First-principles data

According to G0W0@r2SCAN, Cd3STe2 in Cmc21 has an onset energy of fast electron-initiated impact ionization (G0W0) of 6.79 eV, a G0W0 onset of fast hole-initiated impact ionisation of 7.5 eV, a one-shot GW lifetime of electrons 15 eV above the bottom of the conduction band of 0.59 fs and a one-shot GW band gap adopted for the impact-ionization rate calculation of 1.98 eV. According to DFT (PBEsol), the (101) surface plane of Bi2GaIn in I-42d has a γ_surf of 0.4 J m-2. According to r2SCAN+rVV10, NSr2 in R-3m has a bulk modulus of 28 GPa. In experiments on it, the bulk modulus is 33 GPa (synchrotron powder XRD in a diamond-anvil cell at room temperature). At the r2SCAN, at 300 K with vibrations level, Al2La2Pb3 in C2/m shows an equilibrium volume at 300 K (r2SCAN + phonons) of 29.49 Å^3/atom. At the DFT (r2SCAN) level, the (10-12) surface of Ho3N2 in P-3m1 shows a γ_surf of 1.1 J m-2. At the r2SCAN+rVV10 level, chalcopyrite AgGaSe2 shows a highest principal lattice thermal conductivity (LTC) at 300 K from an r2SCAN phonon BTE calculation of 0.71 W/m-K. According to r2SCAN, for the best-conducting or the mean polarisation, C3Ta2Tm2 in C2/m (remark: above a zero of ε1 at 1.28 eV that is too damped to count) has a lowest plasmon energy ħω_p (highest-conductivity or averaged polarization) of 17.67 eV. At the DFT (r2SCAN) level, C2NbV in R-3m shows a hyperbolic bandwidth of 0.00 eV, a chroma in the L*a*b* color space of 1, a lightness L* of 73.7, an a* (CIE 1976 L*a*b*) of -1, a b* component in CIE L*a*b* color space of -1 and a ratio of the second-largest to the largest principal plasma energy of 1. According to DFT (r2SCAN), the (110) surface of Zr5In4Al in P4/mmm has a γ_surf of 1.3 J m-2. At the r2SCAN+U level, FeGa2O4 in Imma shows a theoretical density of 5.90 g/cm³ and an energy above the lowest-energy combination of other phases of 17 meV atom⁻¹. According to DFT (r2SCAN), NiO4Se in Cmcm has a net spin moment of 0.0 μB/atom. At the DFT (PBEsol) level, AlO4Ta in C2/m shows a theoretical density of 6.39 g/cm³ and an energy above the lowest-energy combination of other phases of -21 meV atom⁻¹. In the lab, AlO4Ta (alumotantite, Pbcn) shows a density of 7.47 g/cm³. At the strained cells' stresses (r2SCAN+rVV10) level, CdMg2S5Zn2 in I-4m2 shows a longitudinal elastic constant supplied to AMSET of 100 GPa. At the DFT (r2SCAN) level, BaSe4Y2 in Pnma shows a net spin moment of 0.0 μB/atom. According to DFT (r2SCAN), the (10-1) surface of Sr3LaFe2Ta2O12 in P1 has a γ_surf of 1.2 J m-2. According to DFT (r2SCAN), HgTl6 in R-3 has a volume per atom of 29 Å^3/atom. At the DFT (r2SCAN) level, AuMg2Pd3 in Cmmm shows an rms electron velocity at the Fermi level of 9.48 10⁵ m/s, an a-axis plasma energy ħω_p of 5.68 eV, a plasma frequency ωp along b of 5.27 eV and an ωp,c of 6.87 eV. According to r2SCAN+rVV10, K2O9Si3Ti in R3 has a net spin moment of 0.0 μB/atom. According to DFT (r2SCAN), Mg3N2 in Pn-3m has a heat of formation of -0.5 eV/atom. Experimentally, Mg3N2 (Ia-3) has a formation enthalpy of -461.2 kJ/mol (298 K). At the r2SCAN, with independent particles level, Ca3Ni2O6 in I4/mmm shows a film extinction coefficient at 365 nm of 0.69 and a film RI at 365 nm of 1.81. At the DFT (r2SCAN) level, O3Ru in P6322 shows a theoretical density of 5.91 g/cm³, an energy above the lowest-energy combination of other phases of 77 meV atom⁻¹, a cohesive energy of the solid of 4.51 eV/atom and a DOS at the Fermi level of 0.33 per eV per atom. At the Meep, on r2SCAN with the gap of HSE06 level, Ge2SiSn in I-42d shows a wire-grid polarizer extinction ratio at 193 nm of 14.5 dB and a 193 nm transmittance as a wire-grid polarizer of 34 %. According to AMSET (on r2SCAN's bands), AgSeTl in Pnma has an electron mobility in the photodiode of 88.9 cm² V⁻¹ s⁻¹ and a photodiode hole mobility μh of 27.4 cm² V⁻¹ s⁻¹. According to r2SCAN0, AuF5Zn2 in C2/c (remark: without LO-TO splitting) has a maximum zone-center phonon frequency (no LO-TO splitting) of 547 cm-1.